Calculated properties

At the rVV10 level, ordered Sr0.5Ca0.5I2 [P2/m] (ε_biax = +2% in the (100) plane, all other strains zero) shows a strain energy per atom of 3.909 meV per atom and a mean in-plane stress σ_∥ (positive = tensile) of 0.706 GPa. At the DFT-r2SCAN level, Mg1 Po1 Te1 Zn1 [Cc] shows a calculated density of 5.423 g/cc, a mean nearest-neighbour (NN) spacing of 2.716 Å, a unit cell dimension a of 9.069 Å, a unit-cell edge length b of 9.071 Å, a lattice parameter c of 7.784 Å and a lattice parameter β (conventional cell) of 125.4 °. At the DFT-r2SCAN level, Mg2 S3 Te1 Zn2 [Amm2] (-3.6% [010] uniaxial strain, lateral dimensions fixed) shows a computed band gap E_g of 1.69 eV. According to DFT-PBEsol, In1 Ni2 Pd1 Sb1 [P3m1] (pressurized to 7.5 GPa) has an electronic DOS in a window of about ±0.2 eV centered on the Fermi energy of 0.496 states/eV per atom. When Mg1 Mo1 O4 (C2/m) is measured, the band gap is 4.97 eV (single crystal, optical absorption edge). According to HISS, Mg1 Mo1 O4 [C2/c] has a computed minimum vertical band gap of 5.433 eV and a directionally averaged hole effective mass (harmonic mean) of 2.320 m_0. According to DFT-PBEsol, Al1 Au2 Li1 Zn1 [P3m1] (at the lattice parameters of MgAu2ZnAl) has a ρ_0 × λ (∥ c) of 7.880 10⁻¹⁶ Ω m². According to DFT-r2SCAN, As1 I6 Li2 Tl1 [R-3] ([0001] axis strained uniaxially by +1%) has an atomic volume of 38.3 Å³/atom. According to HSE06+D3, Hf1 O8 W2 [P-3m1] (+1.6% (0001) biaxial strain) has a computed minimum vertical band gap of 5.343 eV, a strain energy per atom of 3.697 meV per atom and a mean in-plane stress σ_∥ (positive = tensile) of 2.202 GPa. At the r2SCAN+rVV10 level, Ca1 Fe2 P1 Si1 [I4mm] shows an electronic DOS in a window of about ±0.2 eV centered on the Fermi energy of 0.737 states/eV per atom. According to DFT-HSE06, C1 Hf2 [P-31m] (at the lattice parameters of Ta2C) has a computed band gap E_g of 0.00 eV. According to DFT (LDA), Cd1 Pb3 S3 Se1 [R3m] has an atomic volume of 23.8 Å³/atom. According to PET-MAD-S 1.6 (machine-learned potential), In1 La6 Tl3 [Pmm2] (remark: without LO-TO splitting) has a highest phonon wavenumber at q = 0 (without LO–TO splitting) of 134 cm-1. According to DFT-r2SCAN, Co2 Nb1 Si2 Ta1 [P-4m2] (ε_biax = +1.5% in the (001) plane, all other strains zero) has a mean nearest-neighbour (NN) spacing of 2.447 Å, a shortest Ta–neighbor distance in the first coordination shell of 2.447 Å and a maximum distance from Ta to its first-shell neighbors of 2.447 Å. According to DFT-PBEsol, AgInSeS [Pm] has a K_0 of 54 GPa. When SrSn4 (Cmcm) is measured, the band gap is 0 eV (a metal, no gap). At the r2SCAN+rVV10 level, SrSn4 [I4/mmm] shows a computed band gap E_g of 0.00 eV. At the DFT-r2SCAN level, Br4 Mn1 Rb2 [I4/mmm] (remark: not the ground state) shows a formation energy of -1.79 eV/atom. According to DFT (LDA), Hg2SnSiAs4 [I-4] (+1% biaxial strain in the (001) plane) has a strain energy per atom of 1.167 meV per atom and a mean in-plane stress σ_∥ (positive = tensile) of 0.746 GPa. As measured, Mo1 S1 Se1 (Janus 2H-type monolayer, P3m1) has a highest zone-centre phonon of 441 cm⁻¹ (monolayer, 298 K, Raman). According to rVV10, Mo1 S1 Se1 [Cm] (+2.25% (100) biaxial strain) (remark: without LO-TO splitting) has a highest phonon wavenumber at q = 0 (without LO–TO splitting) of 400 cm-1. At the DFT-r2SCAN level, Al6 As3 P2 Sb1 [Pmm2] shows a computed minimum vertical band gap of 0.976 eV. Measurements on BeO (bromellite, P63mc) at ambient pressure find a highest zone-centre phonon of 1097 cm⁻¹ (Raman). At the DFT-PBEsol level, wurtzite BeO [P63mc] (pressurized to 6 GPa) (remark: without LO-TO splitting) shows a highest phonon wavenumber at q = 0 (without LO–TO splitting) of 891 cm-1. According to BEEF-vdW, 1T-SiTe2 [P-3m1] (+2% uniaxial strain along [11-20]) has a minimum optical phonon frequency ω_min at the Γ point (imaginary modes negative) of 74.80 cm-1. According to DFT (LDA), Ca2 Mg1 S3 [Immm] has a computed minimum vertical band gap of 2.987 eV. At the PBE0 level, Mg6 S8 Zr1 [Fm-3m] shows a computed minimum vertical band gap of 3.742 eV. In experiments on Fe1 Mn2 Sn1 (alloy, P63/mmc), the saturation moment per atom is 1.045 μB (5 K, neutron powder diffraction). At the DFT-r2SCAN level, Fe1 Mn2 Sn1 [F-43m] shows a net magnetization of 2.32 μ_B/atom.